- ordered In0.25Al0.75As (space group P3m1): rev-vdW-DF2 ΔE_f -0.42 eV/atom
- MgAu3B (space group Pm-3m): DFT-r2SCAN ΔE_f 0.02 eV/atom
- YVS4 (space group I41/a): DFT-HSE06 (remark: without LO-TO splitting) highest Γ-point phonon frequency 478 cm⁻¹
- MgTi2B6 (space group P6/mmm): MS-B86bl near-Fermi-level density of states (DOS, window half-width ≈ 0.2 eV) 0.198 states/eV per atom
- Na4Ag2PSb (space group Amm2): DFT-PBEsol calculated direct band gap 0.589 eV
- CMo2 (space group P-3m1), +1.5% biaxial strain in the (10-10) plane: PBEsol+DMFT largest screened d-shell local moment in the paramagnetic phase 0.075 μB, largest instantaneous d-electron local moment 1.751 μB, effective mass enhancement 1.109
- Nb2FeNiSn2 (space group I-42d): DFT-r2SCAN electron band mass 0.82 m_e
- NbMoN (space group P4/nmm), (001)-plane biaxial strain: +2%: BLYP near-Fermi-level density of states (DOS, window half-width ≈ 0.2 eV) 0.390 states/eV per atom, strain energy 17.41 meV/atom, average in-plane normal stress (+ tensile, − compressive) 9.774 GPa
- ordered Mg0.5Cd0.5Te (space group P-4m2), (001)-plane biaxial strain: +2.4%: GW (G0W0 from r²SCAN) calculated direct band gap 2.527 eV
- Ca2Pt2Ga (space group Immm), on the lattice of Ca2Pt2Sn: DFT-PBEsol bulk resistivity at room temperature 16.9 μΩ·cm
- YScCS (space group R3m): HSE12s calculated bandgap energy 0.42 eV
- Sc3O (space group P6_322): SevenNet-0 (machine-learned potential) ΔE_f -1.50 eV/atom
- ZnIn2GeO6 (space group R3): DFT-PBEsol ΔE_f -1.61 eV/atom
- La2O3 (space group P42/mcm): DFT-PBEsol calculated bandgap energy 1.45 eV [experiment: La2O3 (P-3m1): band gap 6.0 eV (indirect, approximate)]
- Ru3Zn (space group Pmmm): DFT-r2SCAN mean nearest-neighbour (NN) spacing 2.560 Å, unit-cell edge length a 2.720 Å, unit-cell edge length b 3.828 Å, cell length c 5.179 Å, ⟨d_NN⟩ (Ru site, 12-fold coordination) 2.676 Å
- zirconium disulfide (space group R-3m), (0001)-plane biaxial strain: -1.5%: rev-vdW-DF2 mean atomic volume 22.6 A^3/atom
- ordered Sc0.5In0.25Al0.25N (space group P2/m): evGW0@PBEsol calculated bandgap energy 2.80 eV
- quicklime, (111)-plane biaxial strain: +1.6%: DFT (LDA) (remark: without LO-TO splitting) highest Γ-point phonon frequency 277 cm⁻¹ [experiment: unstrained CaO (Fm-3m): highest zone-centre phonon 295 cm⁻¹ (infrared dielectric response)]
- PbGe2Br6 (space group C2/m): rVV10 (remark: without LO-TO splitting) highest Γ-point phonon frequency 167 cm⁻¹
- Ca2LaTaO6 (space group P21/c): r²SCAN+D3(BJ)-ATM (remark: doubtful: it includes the strain energy of another functional's geometry) ΔE_f -3.42 eV/atom
- Ta2RuNiSn2 (space group I-42d): DFT-PBEsol electron band mass 0.65 m_e
- Fr5CuO2Te (space group P4/mmm), (110)-plane biaxial strain: -3%: DFT-r2SCAN calculated bandgap energy 0.57 eV
- KLiHgF6 (space group P312): DFT-r2SCAN unit-cell edge length a 5.370 Å, cell length c 5.792 Å, crystal density 4.140 g/cc, mean nearest-neighbour (NN) spacing 2.093 Å
- Na2FeBr4 (space group Cmmm): DFT-PBEsol near-Fermi-level density of states (DOS, window half-width ≈ 0.4 eV) 0.469 states/eV per atom, spin polarization near E_F -99.98 %, max. Γ phonon freq. (computed cell) 204.4 cm⁻¹, largest local magnetic moment (spin contribution) 3.516 μB
- hafnium diantimonide (space group P4/nmm), sheared by +6.75% between the [110] and [001] axes: r²SCAN+rVV10+SOC near-Fermi-level density of states (DOS, window half-width ≈ 0.2 eV) 0.315 states/eV per atom, strain energy 10.19 meV/atom, shear stress σ_s 2.146 GPa
- In2BP3 (space group I-4m2), -2.4% biaxial strain in the (001) plane: DFT-HSE06 calculated bandgap energy 0.90 eV
- PbAt2 (space group P6_3mc): LDA+SOC electron band mass 0.09 m_e
- RbPdO6Br (space group P312): r²SCAN+D3(BJ)-ATM lowest q = 0 optical phonon frequency ν_opt (minus sign if imaginary) 71.96 cm⁻¹, mean electronic dielectric constant ε_∞ 4.451, directionally averaged long-wavelength refractive index 2.110
- Mg2PN3 (space group Cmc21), +2% biaxial strain in the (100) plane, other dimensions held: TM calculated bandgap energy 3.38 eV [experiment: unstrained Mg2PN3 (Cmc21): band gap 5.0 eV (powder, diffuse reflectance)]
- rubidium hexafluorobromate (space group R-3m): r²SCAN+D3(BJ)-ATM lowest q = 0 optical phonon frequency ν_opt (minus sign if imaginary) -43.28 cm⁻¹, mean electronic dielectric constant ε_∞ 2.369, directionally averaged long-wavelength refractive index 1.539, optical birefringence (extraordinary minus ordinary) 0.032
- Zr3Te2Se (space group R32): optB88-vdW calculated bandgap energy 0.00 eV
- YB (space group Cmcm): r²SCAN+SOC near-Fermi-level density of states (DOS, window half-width ≈ 0.2 eV) 0.613 states/eV per atom, average Fermi velocity 4.380 10⁵ m/s